Calculations on Cs2LiScCl6 [R-3m] with r²SCAN+rVV10 yield a shear modulus of 14.3 GPa, an E-modulus of 35.8 GPa, a ν of 0.25, a ρ_calc of 3.28 g/cm³, a bulk modulus under hydrostatic loading of 24.2 GPa and an AU of 0.11.

With DFT (r2SCAN), we obtain for GdPd2Si2 [I4/mmm] a shear modulus of 59.9 GPa, an E-modulus of 157 GPa, a ν of 0.31, a ρ_calc of 8.25 g/cm³, a bulk modulus under hydrostatic loading of 137 GPa and an AU of 0.30.

With DFT (r2SCAN), we obtain for ZrTa2AlC2 [P63/mmc] a shear modulus of 149 GPa, an E-modulus of 360 GPa, a ν of 0.21, a ρ_calc of 10 g/cm³, a bulk modulus under hydrostatic loading of 209 GPa and an AU of 0.07.

With DFT (r2SCAN), we obtain for CaNi3Al2 [P6/mmm] a shear modulus of 71.5 GPa, an E-modulus of 178 GPa, a ν of 0.24, a ρ_calc of 5.02 g/cm³, a bulk modulus under hydrostatic loading of 114 GPa and an AU of 0.06.

Calculations on SrZn(CN2)2 [Cmcm] with DFT (r2SCAN) yield a shear modulus of 18.1 GPa, an E-modulus of 50.1 GPa, a ν of 0.39, a ρ_calc of 3.38 g/cm³, a bulk modulus under hydrostatic loading of 61.6 GPa and an AU of 7.1.

With DFT (r2SCAN), we obtain for Ti3SnC [Cmcm] a shear modulus of 86.5 GPa, an E-modulus of 215 GPa, a ν of 0.24, a ρ_calc of 5.91 g/cm³, a bulk modulus under hydrostatic loading of 136 GPa and an AU of 0.51.

When Na3Mn4Te6 (C2/m) is measured, the density is 3.952 g/cm³ (single crystal, X-ray density, single-crystal X-ray diffraction). With r²SCAN+rVV10, we obtain for Na3Mn4Te6 [C2/m] a shear modulus of 9.9 GPa, an E-modulus of 25.8 GPa, a ν of 0.30, a ρ_calc of 4.59 g/cm³, a bulk modulus under hydrostatic loading of 21.5 GPa and an AU of 1.2.

With DFT (r2SCAN), we obtain for BaSr(SO4)2 [P-3m1] a shear modulus of 21.2 GPa, an E-modulus of 56.1 GPa, a ν of 0.32, a ρ_calc of 3.40 g/cm³, a bulk modulus under hydrostatic loading of 52.9 GPa and an AU of 2.0.

With DFT (r2SCAN), we obtain for SrMg6In2 [P4/mmm] a shear modulus of 21.6 GPa, an E-modulus of 54.5 GPa, a ν of 0.26, a ρ_calc of 3.31 g/cm³, a bulk modulus under hydrostatic loading of 38.6 GPa and an AU of 1.1.

Calculations on ScNb4Ru5 [P4/mmm] with DFT (r2SCAN) yield a shear modulus of 49.9 GPa, an E-modulus of 139 GPa, a ν of 0.39, a ρ_calc of 9.63 g/cm³, a bulk modulus under hydrostatic loading of 219 GPa and an AU of 1.0.

Calculations on Nb2Rh4Zn3 [C2/m] with DFT (r2SCAN) yield a shear modulus of 66.6 GPa, an E-modulus of 180 GPa, a ν of 0.35, a ρ_calc of 10.1 g/cm³, a bulk modulus under hydrostatic loading of 201 GPa and an AU of 1.4.

When In2S3 (I41/amd) is measured, the bulk modulus is 63 GPa (powder, high-pressure X-ray diffraction). When In2S3 (β, I41/amd) is measured, the density is 4.61 g/cm³. With r²SCAN+rVV10, we obtain for In2S3 [P6_1] a shear modulus of 14.0 GPa, an E-modulus of 36.1 GPa, a ν of 0.29, a ρ_calc of 4.21 g/cm³, a bulk modulus under hydrostatic loading of 28.4 GPa and an AU of 0.17.

Calculations on Sr2ScInS5 [Cmc21] with DFT (r2SCAN) yield a shear modulus of 27.3 GPa, an E-modulus of 68.3 GPa, a ν of 0.25, a ρ_calc of 3.85 g/cm³, a bulk modulus under hydrostatic loading of 45.0 GPa and an AU of 0.48.

With r²SCAN+U, we obtain for GaSnMoO6 [P4_2nm] a shear modulus of 111 GPa, an E-modulus of 286 GPa, a ν of 0.29, a ρ_calc of 6.35 g/cm³, a bulk modulus under hydrostatic loading of 225 GPa and an AU of 1.0.

With DFT (r2SCAN), we obtain for TiV3Mo4 [P4/mmm] a shear modulus of 37.4 GPa, an E-modulus of 106 GPa, a ν of 0.42, a ρ_calc of 8.31 g/cm³, a bulk modulus under hydrostatic loading of 219 GPa and an AU of 2.9.

When Ga4SnS7 (Pc) is measured, the density is 3.757 g/cm³ (monoclinic, calculated from X-ray cell). Calculations on Ga4SnS7 [Pc] with DFT (r2SCAN) yield a shear modulus of 20.5 GPa, an E-modulus of 51.2 GPa, a ν of 0.25, a ρ_calc of 3.67 g/cm³, a bulk modulus under hydrostatic loading of 34.0 GPa and an AU of 0.68.